Calculated properties

## TiS3 [P21/m]
DFT-HSE06 results
volume: 20.0 Å³/atom
measured: volume 18.12 Å³/atom (293 K, diffraction)

## Hg3AsS4Br [P63mc]
PBE+D3 results
calculated least direct gap: 1.64 eV

## NaCl-type YbP
vdW-DF2 results
bulk modulus: 60 GPa
measured: bulk modulus 104 GPa (295 K, synchrotron powder X-ray diffraction under pressure)

## AlB2-type TiB2 [P6/mmm]
r2SCAN, at 300 K with vibrations results
volume: 8.6 Å³/atom
measured: volume 8.55 Å³/atom (diffraction)

## BaGd2CuO5 [Pnma]
r2SCAN+D4 results
spin moment of Gd: 6.86 μB
spin moment of Cu: 0.62 μB

## gahnite (ZnAl2O4)
B3LYP results
remark: of the electrons alone, at long wavelengths
refractive index: 1.77
birefringence: 0.000
measured: refractive index 1.8 (gahnite, at 589 nm)

## hexagonal Na3Sb, on the r2SCAN+rVV10 structure
QSGW with the vertex results
calculated least direct gap: 1.62 eV
measured: band gap 1.1 eV (hexagonal, Na3As type, n-type)

## SrBi2O6 [P-31m]
DFT-HSE06 results
lattice constant a: 5.546 Å
lattice constant c: 5.399 Å
measured: a = 5.541, c = 5.34 Å (diffraction)

## CaCuP2O7 [P21/c]
HSEsol results
electronic permittivity: 2.85

## sillenite Bi12GeO20
r2SCAN+rVV10 results
cohesive energy: 4.20 eV per atom

## TmAu3 [Pmmn]
vdW-DF3-opt2 results
volume: 19.1 Å³/atom
measured: volume 18.83 Å³/atom (diffraction)

## Ti2InC [P63/mmc]
PBEsol, Reuss's bound at 300 K, on the crystal relaxed again in that results
bulk modulus: 133 GPa
measured: bulk modulus 148 GPa (211 MAX phase, hexagonal, powder, 300 K, high-pressure synchrotron XRD in DAC)

## CrVO4-type InVO4
HSEsol results
lattice constant a: 5.681 Å
lattice constant b: 8.475 Å
lattice constant c: 6.597 Å
measured: a = 5.765, b = 8.542, c = 6.592 Å (on the paper's own axes)

## Os2Si3 [Pbcn]
revPBE+D3 results
volume: 13.7 Å³/atom
measured: volume 13.74 Å³/atom (diffraction)

## CoP3 [Im-3]
DFT-PBE results
energy of formation: -0.54 eV/atom
measured: formation enthalpy -48.9 kcal/mol (298 K)

## normal spinel MgAl2O4
DFT (LDA) results
bulk modulus: 203 GPa
measured: bulk modulus 195 GPa (spinel, 298 K)

## chalcopyrite CuGaS2 [I-42d]
optB86b-vdW results
energy of formation: -0.62 eV/atom

## garnet-type Co3Al2Si3O12
DFT-r2SCAN results
remark: in its own antiferromagnetic order
net moment: 0.00 μB/atom

## half-Heusler LaPdBi
DFT-PBEsol results
isotropic shear modulus: 36.4 GPa
isotropic Young's modulus: 94.9 GPa
isotropic Poisson's ratio: 0.303
elastic constant C11: 142 GPa
elastic constant C12: 49.6 GPa
elastic constant C13: 49.6 GPa
measured: Young's modulus 83 GPa (half-Heusler, polycrystal, PEM)

## cubic Laves phase YRh2
rVV10 results
energy of formation: -0.73 eV/atom
measured: formation enthalpy -196.2 kJ/mol (powder, direct synthesis calorimetry at 1473 K)

## CaCu5-type LaNi5
HSEsol results
bulk modulus: 142 GPa
measured: bulk modulus 137.4 GPa (ultrasound)

## BeBr2 [Ibam]
B3LYP results
remark: it relaxed far from the starting structure
calculated least direct gap: 6.91 eV

## KIn(TeO3)2 [Pnma]
DFT-r2SCAN results
energy of formation: -1.51 eV/atom

## Cr2O3 [R-3c]
BLYP results
calculated least direct gap: 1.65 eV
measured: Cr2O3 (corundum, R-3c): smallest direct gap 3.2 eV (film, 300 K, UV-Vis-IR absorption)

## CuAu-I-type MnPt
DFT-r2SCAN results
remark: in its own antiferromagnetic order
net moment: 0.00 μB/atom

## bixbyite In2O3
B3LYP results
electronic permittivity: 4.15
measured: electronic permittivity 3.95

## YGa [Cmcm]
DFT-r2SCAN results
lattice constant a: 4.320 Å
lattice constant b: 10.872 Å
lattice constant c: 4.070 Å
measured: a = 4.302, b = 10.86, c = 4.073 Å (on the paper's own axes)

## Ag2Nb(S2)(P2S6) [Pnma]
vdW-DF3-opt2 results
energy of formation: -0.42 eV/atom

## hexagonal CdSe
r2SCAN+rVV10 results
energy of formation: -0.73 eV/atom
measured: formation enthalpy -144 kJ/mol (at 298 K, from vapour pressures and emf measurements)

## FeB-type HfSi [Pnma]
rev-vdW-DF2 results
lattice constant a: 6.876 Å
lattice constant b: 3.776 Å
lattice constant c: 5.231 Å
measured: a = 6.889, b = 3.772, c = 5.223 Å (diffraction, on the paper's own axes)

## mcconnellite (CuCrO2)
SCAN results
spin moment of Cr: 2.38 μB
measured: ordered moment 2.8 μB (single crystal, for Cr, 5 K, neutron diffraction)

## CaAlSiN3 [Cc]
AM05 results
volume: 11.7 Å³/atom